Calculated properties

| compound | symmetry | system | measured | theory | remark | result |
|---|---|---|---|---|---|---|
| Li4CuCoO4 | P2/m | - | - | MACE-MPA-0 (machine-learned potential) | - | volume 10 Å³/atom |
| rhodochrosite (MnCO3) | R-3c | -0.5% biaxial strain in the (10-10) plane | unstrained MnCO3 (R-3c): volume 10.29 Å³/atom (295 K, diffraction) | DFT (PBE) | - | volume 10 Å³/atom |
| NiW | P4/mmm | -1.6% biaxial strain in the (001) plane | - | DFT-LDA | - | lowest optical phonon at the zone centre (negative if imaginary) 185.3 cm⁻¹ |
| NiSi2 | P-3m1 | - | - | DFT (PBE) | - | density of states within about 0.2 eV of the Fermi level 0.299 states/eV per atom |
| SiO2 | I-4m2 | +0.75% biaxial strain in the (100) plane | - | DFT (PBEsol) | doubtful | hole mass (harmonic mean over directions) 2.774 m_e |
| Si5Ge3 | P-43m | -3% biaxial strain in the (110) plane | - | B3LYP | - | computed smallest direct gap 1.089 eV |
| GeSb2Te4 | I-4m2 | at 1.5 GPa | - | DFT (PBEsol) | - | computed band gap 0.0 eV |
| Li2AgAuPd2O4 | Pmm2 | +2% biaxial strain in the (100) plane | - | DFT (PBE) | - | volume 13 Å³/atom |
| ordered WS0.5Se1.5 | P2_1/m | - | - | r2SCAN+D3(BJ) | - | volume 20 Å³/atom |
| IrCaSi3 | I4mm | - | - | DFT (PBEsol) | - | density of states within about 0.2 eV of the Fermi level 0.374 states/eV per atom; Drude plasma energy (mean over directions) 4.400 eV; Drude plasma energy (in the basal plane) 4.183 eV; Drude plasma energy (along c) 4.805 eV; resistivity times mean free path, ρλ (mean over directions) 15.55 10⁻¹⁶ Ω m²; resistivity times mean free path, ρλ (in the basal plane) 17.25 10⁻¹⁶ Ω m² |
| Al2GaInAs2Sb2 | Pm | -2.4% biaxial strain in the (001) plane | - | DFT (r2SCAN) | - | lattice constant a 7.200 Å; lattice constant b 4.156 Å; lattice constant c 7.471 Å; density 4.952 g/cm³; mean distance to the nearest neighbour 2.534 Å; shortest distance from Al to its first shell of neighbours 2.495 Å |
| GeSiN2O | P2_1 | +2% uniaxial strain along [010], other dimensions held | - | DFT (PBEsol) | doubtful | longest distance from O to its first shell of neighbours 1.780 Å |
| Zr4PtZn | C2/m | - | - | PET-OMat-S (machine-learned potential) | - | bulk modulus 111 GPa |
| Sn3ZrS8 | - | sheet, -1.5% uniaxial strain in its plane, at right angles to a shortest lattice vector | - | MACE-MPA-0 (machine-learned potential) | - | energy relative to the unstrained cell 1.872 meV/atom; uniaxial stress, positive in tension -1.008 N/m |
| ordered Zr0.5Ti0.5O2 | P-4m2 | - | Zr0.5Ti0.5O2 (alloy, Pbcn): band gap 3.65 eV (diffuse reflectance at room temperature) | LAK | - | computed band gap 3.0 eV |
| SiC | R-3m | - | - | DFT (PBE) | - | lowest optical phonon at the zone centre (negative if imaginary) 206.7 cm⁻¹ |